r2SCAN gives FeNi15Cu4 in P21/m an E_f of 0.02 eV atom⁻¹.
r2SCAN predicts that KNaLa2Ag(BO3)3 in Ima2, No. 46 has a mass per unit volume of 4.63 g/cm^3, an energy relative to competing phases of 27 meV/atom and a cohesive energy of the solid of 6.04 eV atom⁻¹.
HSE06 predicts that KLaTiOF6 in P21, No. 4 has a computed bandgap of 5.69 eV.
r2SCAN gives Fe2GaB2 in Cmmm, No. 65 a shear modulus of 110 GPa and an elastic modulus (E) of 284 GPa.
the study of adsorption in HSE06 (starting from r2SCAN's structures) gives the MgZn3O4(010) surface in Pmn21, No. 31 (slab: large) (remark: at this coverage) an adsorption energy E_ads of H at the HSE06 level of 0.32 eV.
r2SCAN, without spin-orbit coupling, over all directions gives ZnBe2S3 in P61, No. 169 a me* of 0.66 m_e.
r2SCAN predicts that the wurtzite zinc monoxide(10-10) surface has an ionization energy of 5.87 eV. In experiments on the (10-10) surface of ZnO (P63mc), the ionisation energy is 7.82 eV ((10-10) face).
r2SCAN gives the (123) surface of Sr3Mg3Al8 in Immm a surface energy of 0.83 J m⁻².
r2SCAN gives Sr3Ag2Ga9 in Immm, No. 71 a mass per unit volume of 6.30 g/cm^3, an energy relative to competing phases of 41 meV/atom, a cohesive energy of the solid of 3.03 eV atom⁻¹ and a DOS at EF of 0.22 per eV per atom.
r2SCAN predicts that Ti4MoN6 in C2/m, No. 12 has a cell volume per atom of 10.0 Å³ per atom.
r2SCAN predicts that Ru2GaAl in Fm-3m has a net transport spin polarization along the majority-spin direction of 0.00 %, a min. plasma freq. over all directions of 7.23 eV, an ωp (maximum over directions) of 7.23 eV, a resistivity–mean free path product of 6.0 10⁻¹⁶ Ω m², a minimum ρλ over the transport axes of 6.0 10⁻¹⁶ Ω m² and a resistivity scaling figure of merit ρ0 × λ (worst axis) of 6.0 10⁻¹⁶ Ω m².
HSE06 gives MnAs2O6 in P-31m, No. 162 a computed bandgap of 3.65 eV.